* Br₂CdCl₂K₂ (space group No. 139): PBE0 volume 32.4 Å^3/atom
* BN (space group No. 42): r2SCAN+rVV10 computed band gap 3.86 eV [observed: BN (phase not stated): band gap 6.4 eV (300 K, indirect)]
* 1T-SnSe2 (space group P-3m1), +2.25% shear strain between [11-20] and [0001]: DFT-LDA (remark: without LO-TO splitting) top zone-centre optical mode 242 cm^-1
* Be₄HgS₂Te₃ (space group No. 160): r2SCAN+rVV10 (remark: doubtful: it includes the strain energy of another functional's geometry) ΔE_f -0.51 eV per atom
* MgSb₂Zn₂ (space group No. 164): DFT (PBEsol) lowest zone-center optical phonon frequency (negative if imaginary) 42.56 cm^-1
* Co₂FeHf₃Pt₆ (space group No. 12): PBEsol+DMFT largest long-lived d-shell local moment in the paramagnetic state 2.142 Bohr magnetons, largest instantaneous d-electron local moment 2.457 Bohr magnetons
* AuNO2F6 (space group P2/m), at 0.5 GPa: TASK computed band gap 2.55 eV
* AlCo₃CuW (space group No. 139): HSE12s (remark: doubtful: the cell isn't fully relaxed) volume 13.3 Å^3/atom
* Sr2MgSb2 (space group Cmc21), -2.4% uniaxial strain along [001], other dimensions held: DD-r2SCANH computed band gap 1.61 eV
* P₂Sr₃ (space group No. 12): r2SCAN+D4 volume 32.4 Å^3/atom
* V₅Zn (space group No. 65), on the lattice of V5Au: SOGGA11 N(E) within ~0.2 eV of E_F 1.310 states/eV per atom
* MgO₈SnSrTi₂ (space group No. 8): LAK (remark: doubtful) average electron effective mass 2.17 mₑ
* VInSbF6 (space group P3), +2% biaxial strain in the (0001) plane: r2SCAN+rVV10 volume 16.0 Å^3/atom
* Ba3Ca4O7 (space group Immm), on the lattice of Ba3Sr4O7: r2SCAN meta-GGA computed lowest direct band-gap energy E_dir 2.872 eV
* ordered MgS₀.₅Se₀.₅ (space group No. 122), -2% biaxial strain in the (001) plane: r2SCAN meta-GGA relative change in the (001) interplanar spacing 2.661 %
* La₂Mn₂O₃Te₂ (space group No. 139), -0.8% biaxial strain in the (100) plane: HSE06 hybrid DFT computed lowest direct band-gap energy E_dir 2.420 eV, strain energy 1.039 meV per atom, avg. in-plane stress (+ = tension) -1.042 GPa
* Ba₂O₆WZn (space group No. 225): PET-OMAD-S (machine-learned potential) bulk modulus 135 GPa
* ordered Mg₀.₅Zn₀.₅S (space group No. 141): DFT-LDA volume 16.4 Å^3/atom
* ordered Ga₀.₅Al₀.₅N (space group No. 31): r2SCAN+D3(BJ) computed lowest direct band-gap energy E_dir 3.436 eV
* ZrTiSi2O8 (space group C222): r2SCAN meta-GGA crystal density 4.184 g/cc, mean distance to the closest neighbouring atom 1.812 Å, a-axis length 5.171 Å, b lattice parameter 9.582 Å, cell parameter along the c axis 5.178 Å, average distance from the Si site to its 6 nearest neighbors 1.815 Å
* BaCu₂S₂ (space group No. 164): mBEEF ΔE_f -0.98 eV per atom
* S₂Si (space group No. 154): r2SCAN+D4 volume 21.2 Å^3/atom [observed: S2Si (I-42d): volume 21.34 Å³/atom (diffraction)]
* OZn, -0.5% uniaxial strain along [1-100]: r2SCAN meta-GGA (remark: without LO-TO splitting) top zone-centre optical mode 546 cm^-1 [observed: OZn (P63mc): highest zone-centre phonon 552 cm⁻¹ (the silent B1 mode, at 10 K, by inelastic neutron scattering, on a single crystal)]
* Al₂Fe₇ (space group No. 164), +1.2% biaxial strain in the (0001) plane: MACE-MPA-0 (machine-learned potential) strain energy 3.975 meV per atom, avg. in-plane stress (+ = tension) 4.332 GPa